Simulation summary

When AgNCO (P2_1/m) is calculated with HSE06+D3(BJ), the computed largest energy gap near the Fermi level is 3.314 eV and the computed HOMO-LUMO energy gap ΔEHL is 3.314 eV. When Au incorporated on the Cd sublattice (Au_Cd) in orthorhombic perovskite CdSnO3 (substitution level 1/8) is calculated with hybrid DFT (HSE06), the computed largest energy gap near the Fermi level is 1.426 eV, the computed HOMO-LUMO energy gap ΔEHL is 1.426 eV, the net magnetic moment of the simulation cell (spin only) is 1 Bohr magnetons and the maximum atom-resolved spin moment is 0.536 Bohr magnetons. In experiments on undoped CdSnO3 (Pnma), the band gap is 3.0 eV (powder). We ran hybrid DFT (HSE06) on α-Sr2CuB2O6 (remark: doubtful) and found that its computed largest energy gap near the Fermi level is 3.767 eV. When Sr incorporated on the K sublattice (Sr_K) in K2CoS2 (Ibam) (substitution level 1/12) is calculated with HISS (remark: not the ground state), the computed largest energy gap near the Fermi level is 2.329 eV, the computed HOMO-LUMO energy gap ΔEHL is 2.329 eV, the net magnetic moment of the simulation cell (spin only) is 17 Bohr magnetons and the maximum atom-resolved spin moment is 2.631 Bohr magnetons. We ran DD-RSH-CAM on MgV2O5 (Cmcm) (remark: doubtful) and found that its computed largest energy gap near the Fermi level is 6.013 eV. When P substituting for S in LaSF (P4/nmm) (1 in 8) is calculated with hybrid DFT (HSE06), the computed largest energy gap near the Fermi level is 1.149 eV, the computed HOMO-LUMO energy gap ΔEHL is 1.149 eV, the net magnetic moment of the simulation cell (spin only) is 1 Bohr magnetons and the maximum atom-resolved spin moment is 0.629 Bohr magnetons. Measurements on undoped LaSF (P4/nmm) find a band gap of 2.71 eV (powder, diffuse reflectance). We ran DFT (r2SCAN) on a neutral Al vacancy in InAlB2N4 (Pmm2) (32-atom cell) and found that its computed largest energy gap near the Fermi level is 1.088 eV and its computed HOMO-LUMO energy gap ΔEHL is 0.506 eV. When a neutral Se-site vacancy (V_Se) (5-fold site) in SrLaAgSe3 (Cmcm) (36-atom supercell) is calculated with r²SCAN0, the computed largest energy gap near the Fermi level is 2.302 eV and the computed HOMO-LUMO energy gap ΔEHL is 2.302 eV. We ran r²SCAN+rVV10 on Cd6S4SeTe (P1) and found that its computed largest energy gap near the Fermi level is 0.735 eV and its computed HOMO-LUMO energy gap ΔEHL is 0.735 eV. We ran optB88-vdW on Ir substituting for Ti in ilmenite-type ZnTiO3 (R-3) (25% Ir) (remark: doubtful: the cells may be in different spin or electronic states, so their differences needn't come from the stated change) and found that its computed largest energy gap near the Fermi level is 1.404 eV and its computed HOMO-LUMO energy gap ΔEHL is 0.000 eV. As measured, undoped ZnTiO3 (R-3) has a band gap of 3.06 eV. When Cu incorporated on the Cd sublattice (Cu_Cd) (site 2 of 2) in Cd2Zn3Te5 (Cm) (substitution level 1/6) is calculated with hybrid DFT (HSE06), the computed largest energy gap near the Fermi level is 1.735 eV and the computed HOMO-LUMO energy gap ΔEHL is 0.000 eV. As measured, Cd0.4Zn0.6Te (alloy, zinc blende, F-43m) has an optical gap of 1.7 eV (film, direct; thermally evaporated, annealed at 400 C in Ar, UV-VIS-NIR spectroscopy). When kesterite Cu2ZnGeTe4 is calculated with DFT (r2SCAN), the computed largest energy gap near the Fermi level is 0.336 eV and the computed HOMO-LUMO energy gap ΔEHL is 0.043 eV. When Pb substituting for Ge in stannite Cu2ZnGeS4 (I-42m) (1 in 4) is calculated with DD-PBE0, the computed largest energy gap near the Fermi level is 0.614 eV and the computed HOMO-LUMO energy gap ΔEHL is 0.614 eV. In experiments on undoped Cu2ZnGeS4 (stannite, I-42m), the band gap is 2.25 eV (300 K, direct). When half-Heusler ZrNiGe (F-43m) is calculated with r²SCAN-L, the computed largest energy gap near the Fermi level is 0.731 eV and the computed HOMO-LUMO energy gap ΔEHL is 0.731 eV. We ran DFT-PBEsol on Ca substituting for La in tetragonal LaVO4 (I41/amd) (1 in 6) and found that its computed largest energy gap near the Fermi level is 3.057 eV and its computed HOMO-LUMO energy gap ΔEHL is 0.000 eV. Experimentally, undoped LaVO4 (monoclinic monazite, P21/c) has a band gap of 3.5 eV (powder). We ran revPBE0 on In substituting for Sn (next to 3 Br and 3 I) in Sn3Br2I4 (P-3m1) (1 in 12) (remark: doubtful) and found that its computed largest energy gap near the Fermi level is 1.182 eV, its net magnetic moment of the simulation cell (spin only) is 1 Bohr magnetons and its maximum atom-resolved spin moment is 0.380 Bohr magnetons. When Pb substituting for In in InAsO4 (Cmcm) (1 in 8) is calculated with PBEsol+D3(BJ), the computed largest energy gap near the Fermi level is 1.052 eV and the computed HOMO-LUMO energy gap ΔEHL is 0.000 eV. We ran r²SCAN+SOC on wolframite-type ScNbO4 (P2/c) and found that its computed largest energy gap near the Fermi level is 4.063 eV and its computed HOMO-LUMO energy gap ΔEHL is 4.063 eV. Measurements on it find a band gap of 4.8 eV (monoclinic wolframite-type, powder, UV-vis diffuse reflectance). When N incorporated on the P sublattice (N_P) (site 4 of 4) in In3Al3P4As2 (P3m1) (substitution level 1/12) is calculated with hybrid DFT (HSE06), the computed largest energy gap near the Fermi level is 0.890 eV and the computed HOMO-LUMO energy gap ΔEHL is 0.890 eV. We ran DD-r²SCANH on BaWN3 (P1) and found that its computed largest energy gap near the Fermi level is 1.940 eV and its computed HOMO-LUMO energy gap ΔEHL is 1.940 eV. We ran GFN1-xTB (tight binding) on Sb incorporated on the Ge sublattice (Sb_Ge) (next to 2 Ge and 2 Si) in Ge2Si (Cm) (substitution level 1/24) and found that its computed largest energy gap near the Fermi level is 0.202 eV and its computed HOMO-LUMO energy gap ΔEHL is 0.000 eV. When Pd substituting for Ti in cubic SrTiO3 (Pm-3m) (1 in 8) is calculated with hybrid DFT (HSE06), the computed largest energy gap near the Fermi level is 2.401 eV and the computed HOMO-LUMO energy gap ΔEHL is 2.401 eV. In the lab, SrTiO3 (Pm-3m) shows a band gap of 3.26 eV (an indirect gap, at a low temperature, by optical absorption, on a single crystal). When In2Ga5P2As5 (P1) is calculated with hybrid DFT (HSE06), the computed largest energy gap near the Fermi level is 1.302 eV and the computed HOMO-LUMO energy gap ΔEHL is 1.302 eV. When Sr incorporated on the Lu sublattice (Sr_Lu) in M'-LuTaO4 (P2/c) (substitution level 1/4) is calculated with hybrid DFT (HSE06), the computed largest energy gap near the Fermi level is 5.336 eV, the computed HOMO-LUMO energy gap ΔEHL is 0.000 eV, the net magnetic moment of the simulation cell (spin only) is 1 Bohr magnetons and the maximum atom-resolved spin moment is 0.118 Bohr magnetons. We ran r²SCAN+SOC on Lu substituting for Th in ThFeH6 (R-3m) (1 in 4) and found that its computed largest energy gap near the Fermi level is 1.159 eV and its computed HOMO-LUMO energy gap ΔEHL is 0.000 eV. We ran RS-DDH on ZrSiO4 (I4_1/amd) and found that its computed largest energy gap near the Fermi level is 7.290 eV and its computed HOMO-LUMO energy gap ΔEHL is 7.290 eV. Measurements on it find a band gap of 7.1 eV (estimate from synchrotron-excited luminescence spectra). When a neutral Ag-site vacancy (V_Ag) (site 1 of 2) in Ag2SiTe3 (P2_1/c) (24-atom supercell) is calculated with hybrid DFT (HSE06), the computed largest energy gap near the Fermi level is 0.990 eV and the computed HOMO-LUMO energy gap ΔEHL is 0.000 eV. When Bi incorporated on the Sb sublattice (Bi_Sb) in Al5AsSb4 (I-4) (substitution level 1/16) is calculated with DFT-PBEsol, the computed largest energy gap near the Fermi level is 1.094 eV and the computed HOMO-LUMO energy gap ΔEHL is 1.094 eV. We ran DFT-PBEsol on As incorporated on the P sublattice (As_P) (site 2 of 4) in InAl5P4Sb2 (P1) (substitution level 1/12) and found that its computed largest energy gap near the Fermi level is 0.607 eV and its computed HOMO-LUMO energy gap ΔEHL is 0.607 eV. We ran hybrid DFT (HSE06) on Pb4Cd2Se3Te3 (Cm) and found that its computed largest energy gap near the Fermi level is 0.870 eV and its computed HOMO-LUMO energy gap ΔEHL is 0.870 eV. We ran HSE06+D3(BJ) on Al incorporated on the Hf sublattice (Al_Hf) in HfS3 (P2_1/m) (substitution level 1/8) and found that its computed largest energy gap near the Fermi level is 0.959 eV, its computed HOMO-LUMO energy gap ΔEHL is 0.668 eV, its net magnetic moment of the simulation cell (spin only) is 1 Bohr magnetons and its maximum atom-resolved spin moment is 0.163 Bohr magnetons. In the lab, undoped HfS3 (monoclinic P2_1/m, P21/m) shows a band gap of 2.45 eV (single crystal, UV-VIS absorption). When a neutral S vacancy (next to 1 Cd and 3 Zn) in CdZn2S3 (R3m) (24-atom cell) is calculated with DFT (r2SCAN), the computed largest energy gap near the Fermi level is 1.692 eV and the computed HOMO-LUMO energy gap ΔEHL is 1.692 eV.